r2SCAN+rVV10 with HSE06 band edges predicts that a phosphorus substitutional on selenium (PSe) in rhombohedral BiSiSe3 in R-3, #148 (in the growth limit that most favours this defect) has a formation energy at the VBM for charge state 0 of 1.04 eV and a formation energy at the VBM for charge state -1 of 1.06 eV.
r2SCAN with HSE06 band edges gives lutetium on the strontium site (LuSr) in orthorhombic strontium lutetium oxide in Pnma, #62 (in the growth limit that most favours this defect) (remark: further charges may be stable) a formation energy at the VBM for charge state +1 of -3.06 eV and a formation energy at the VBM for charge state -1 of 7.25 eV.
DFT-r2SCAN gives the (001) facet of tetragonal La5Zn2Sn intermetallic in I4/mcm, #140 (terminated by a half layer of Sn over 2 La) a specific surface energy of 0.8 J/m2.
DFT-HSE06 gives the (100) surface of Ir4Ge5 in P-4c2 (ending in Ge over Ge and Ge, from the bulk band edges) an E_vac − E_CBM of 4.2 eV.
DFT-r2SCAN predicts that the (01-11) surface of Ba5V5O14 in P-3m1 (ending in Ba over Ba and O, from the bulk band edges) has an E_vac − E_CBM of 1.7 eV.
DFT-r2SCAN gives a dilute solid solution of silver in rock-salt tantalum monocarbide (remark: it replaces Ta; with a chemical potential of -1.38 eV for the replaced atom) a solution energy referenced to the solute's elemental chemical potential of 4.13 eV.
DFT-r2SCAN predicts that a neutral Si vacancy in Sc7Si2Te2 in Imm2 (Si-rich) has an energy of formation of 3.0 eV.
DFT-r2SCAN predicts that orthorhombic zirconium oxide Zr6O11(011) in Pmm2, #25 (terminated by O over O, 2 Zr, O, O, O, O, 2 Zr, O, O, O and O, from the bulk band edges) has an E_vac − E_VBM of 3.0 eV.
r2SCAN+rVV10 gives tetragonal SrCuPS4(112) in I-4, #82 (terminated by S over 2 S, from the bulk band edges) an E_vac − E_CBM of 3.0 eV.
DFT-r2SCAN predicts that the (311) surface of rock-salt AgF in Fm-3m (ending in half a plane of F over Ag) has a mean tensile surface stress (τ11 + τ22)/2 of 0.3 N/m.
DFT-r2SCAN predicts that Ca2Hf7O16 in R-3 has an atomic volume of 12 Å³ per atom. Experimentally, it has a volume of 12.21 Å³/atom (diffraction).
DFT-r2SCAN predicts that the (001) surface of Y3Rh3Ga8 in Immm (ending in YGa2 over 2 Ga) has a mean tensile surface stress (τ11 + τ22)/2 of 1.5 N/m.
r2SCAN with HSE06 band edges predicts that a nitrogen substitutional on oxygen (NO) in cubic barium gallium niobium oxide Ba2GaNbO6 in Fm-3m, #225 has a zero-phonon line for electron capture in charge state 0 of 3.09 eV, a relaxation energy for electron capture in charge state 0 of 1.13 eV, an average phonon energy for electron capture in charge state 0 of 56 meV, a lower bound on the HR factor for electron capture at charge 0 of 20.1, a classical energy barrier to non-radiative electron capture by the defect in charge state 0 of 0.85 eV and a PL peak position for radiative electron capture by the 0 charge state of 1.96 eV.
DFT-r2SCAN gives monoclinic strontium platinum iridium oxide Sr2PtIrO6(100) in C2/m, #12 (terminated by Sr over O) a vertical relaxation of surface strontium (negative towards the centre of the slab) of -0.45 Å.
DFT-HSE06 predicts that the (10-10) surface of BaPtF6 in R-3m (ending in F over 2 F and BaPt, from the bulk band edges) has an E_vac − E_VBM of 9.3 eV.
r2SCAN with HSE06 band edges gives a vacant selenium site (VSe) in orthorhombic CuBSe2 in Pna21, #33 (4a site at (0.11, 0.14, 0.61)) (remark: further charges may be stable) a zero-phonon line for electron capture in charge state 0 of 1.36 eV, a relaxation energy for electron capture in charge state 0 of 0.18 eV, an average phonon energy for electron capture in charge state 0 of 43 meV, a lower bound on the HR factor for electron capture at charge 0 of 4.2, a classical energy barrier to non-radiative electron capture by the defect in charge state 0 of 1.95 eV and a PL peak position for radiative electron capture by the 0 charge state of 1.18 eV.